Benchmark for C8H34Co4N4O18P6 (P-1)

Volume. Calculations give 9.54 Å³/atom with r2SCAN+rVV10. In the lab it is 10.04 Å³/atom (293 K, diffraction).